We ran GGA-PBEsol on AgTaS<sub>3</sub> (R3c) and found that its elastic stiffness coefficient c<sub>13</sub> is 65.27 GPa, its elastic stiffness coefficient c<sub>33</sub> is 107.5 GPa, its elastic stiffness coefficient c<sub>44</sub> is 13.27 GPa, its Poisson's ratio (Voigt–Reuss–Hill average) is 0.409, its v<sub>L</sub> (polycrystal) is 4.099 km s⁻¹ and its transverse sound velocity v<sub>t</sub> of the polycrystalline aggregate is 1.612 km s⁻¹.
Experiment gives W (Im-3m) a C44 of 160.8 GPa (bcc, 298 K), a Poisson's ratio of 0.29 (bcc), a longitudinal speed of sound of 5180 m/s (298 K, annealed), a transverse speed of sound of 2887 m/s, or 2.887 km/s (293 K) and a Debye temperature of 384 K (from elastic constants, T to 0 K). We ran r²SCAN on α-W and found that its elastic stiffness coefficient c<sub>44</sub> is 152.1 GPa, its Poisson's ratio (Voigt–Reuss–Hill average) is 0.285, its v<sub>L</sub> (polycrystal) is 5.286 km s⁻¹, its transverse sound velocity v<sub>t</sub> of the polycrystalline aggregate is 2.897 km s⁻¹ and its Debye temperature from elastic constants is 381.9 K.
We ran GGA-PBE on HfZrCN (R3m) (biaxially strained by +1% in the (0001) plane) and found that its a is 3.302 Å, its c is 15.95 Å, its density is 9.783 g/cc, its average nearest-neighbour interatomic distance is 2.312 Å, its d<sub>min</sub>(Hf–first shell) is 2.301 Å and its distance from hafnium to the furthest atom in its first coordination sphere is 2.316 Å.
We ran revPBE on a sheet of MoSeTe and found that its ionization energy is 4.92 eV.
When CdI2-type HfS<sub>2</sub> (biaxially strained by -3% in the (0001) plane) is calculated with DFT-LDA, the harmonic average of the effective mass of holes over crystal directions is 0.307 m_e, the E(ε) − E(0) is 22.94 meV per atom and the average in-plane stress (tensile positive) is -5.969 GPa.
When Ni4SiGe3 (Cm) (-2.4% uniaxial strain along [100]) is calculated with PET-OMat-S (machine-learned potential), the V/N is 13.2 A^3/atom.
In experiments on NaSbTe2 (alloy, Fm-3m), the band gap is 0.47 eV. When NaSbTe<sub>2</sub> (R-3m) is calculated with DFT-LDA, the calculated VBM–CBM gap is 0.66 eV.
When CoCu (R-3m) is calculated with GGA-PBEsol, the density of electronic states g(E) within roughly 0.4 eV on either side of the Fermi level is 1.000 states/eV per atom, the spin polarization near E<sub>F</sub> is -64.59 % and the maximum site-projected spin moment is 1.519 μB.
When Ge<sub>5</sub>C<sub>7</sub> (P3m1) is calculated with PET-OMAD-S (machine-learned potential), the ΔE<sub>f</sub> is 0.73 eV per atom.
When GeNb<sub>3</sub>C<sub>3</sub>Sn (Pmm2) (with the lattice vectors of GePb<sub>3</sub>C<sub>3</sub>Sn) is calculated with rSCAN, the density of electronic states g(E) within roughly 0.2 eV on either side of the Fermi level is 0.461 states/eV per atom.
We ran GGA-PBE on antifluorite Li2S (Fm-3m) (+3.6% biaxial strain in the (110) plane, other dimensions held) and found that its static ε<sub>r</sub> is 8.9.
When PbSn4Te5 (I4/mmm) is calculated with HSEsol, the calculated VBM–CBM gap is 0.33 eV.